{"formula": "Ag2ZnSiS2Se2", "sg": "Fmm2", "xc": "MACE-MPA-0 (machine-learned potential)", "mean atomic volume [Å³/atom]": 23.3}
{"formula": "PbSn", "sg": "R-3m", "xc": "LDA", "mean atomic volume [Å³/atom]": 35.1}
{"formula": "ordered K0.25Na0.25Li0.5BeSb0.75P0.25", "sg": "Cm", "xc": "PET-OMAD-S (machine-learned potential)", "mean atomic volume [Å³/atom]": 19.1}
{"formula": "InGa2Al3Sb6", "sg": "P3m1", "xc": "HSEsol", "mean atomic volume [Å³/atom]": 29.4}
{"formula": "BeHgZnS3", "sg": "Imm2", "case": "-1.5% biaxial strain in the (100) plane", "xc": "PET-OMAD-S (machine-learned potential)", "mean atomic volume [Å³/atom]": 18.8}
{"formula": "Mg3Zn2In", "sg": "P4/mmm", "xc": "r2SCAN", "mean atomic volume [Å³/atom]": 19.2}
{"formula": "MgPd5Al4", "sg": "P4/mmm", "xc": "LDA", "mean atomic volume [Å³/atom]": 14.1}
{"formula": "Nb2Re3", "sg": "C2/m", "xc": "BLYP", "mean atomic volume [Å³/atom]": 16.7}
{"formula": "Hf2GaSb3", "sg": "P-4m2", "xc": "vdW-DF3-opt2", "mean atomic volume [Å³/atom]": 22.1}
{"formula": "titanium disulfide (TiS2)", "sg": "P21/c", "xc": "PBEsol", "mean atomic volume [Å³/atom]": 17.2, "experiment": "TiS2 (C2/m): volume = 39.12 Å³/atom (diffraction)"}
{"formula": "Zr2InZn6", "sg": "P6/mmm", "xc": "r2SCAN", "mean atomic volume [Å³/atom]": 17.3}
{"formula": "ilmenite-type zinc metastannate", "case": "+2.4% [0001] uniaxial strain", "xc": "HISS", "mean atomic volume [Å³/atom]": 11.4}
{"formula": "Ta3Nb2Rh", "sg": "P4/mmm", "xc": "PBEsol", "mean atomic volume [Å³/atom]": 16.9}
{"formula": "La6Ga2NO", "sg": "Fm-3m", "xc": "PBEsol", "mean atomic volume [Å³/atom]": 24.5}
{"formula": "RbTaSBr4", "sg": "C2", "xc": "r2SCAN+D3(BJ)", "mean atomic volume [Å³/atom]": 31.0}
{"formula": "TiCuAl4", "sg": "Amm2", "xc": "r2SCAN", "mean atomic volume [Å³/atom]": 14.8}
{"formula": "ordered Ga0.6Al0.4As0.2Sb0.8", "sg": "Imm2", "xc": "PET-OMat-S (machine-learned potential)", "mean atomic volume [Å³/atom]": 28.8}
{"formula": "Zn3SO2", "sg": "Pm", "xc": "r2SCAN", "mean atomic volume [Å³/atom]": 14.1}
{"formula": "Ge2SnN4", "sg": "R3m", "xc": "PBEsol", "mean atomic volume [Å³/atom]": 11.1}
{"formula": "TiAg3", "sg": "I4/mmm", "xc": "PBEsol", "mean atomic volume [Å³/atom]": 16.5}
{"formula": "CuGaI4", "sg": "I-4", "xc": "PBEsol", "mean atomic volume [Å³/atom]": 35.5, "experiment": "volume = 35.91 Å³/atom (diffraction)"}
{"formula": "ordered BaSe0.25Te0.75", "sg": "Pmmm", "xc": "LDA", "mean atomic volume [Å³/atom]": 39.1}
{"formula": "Cs2O8IBr", "sg": "I-4m2", "case": "+0.5% biaxial strain in the (001) plane", "xc": "PET-OMat-S+D3(BJ) (machine-learned potential)", "mean atomic volume [Å³/atom]": 21.7}
{"formula": "ordered Zr0.5Ti1.5OS", "sg": "P3m1", "xc": "SevenNet-0 (machine-learned potential)", "remark": "doubtful: it relaxed to a cell whose proportions differ from the given one's by over 8%", "mean atomic volume [Å³/atom]": 13.0}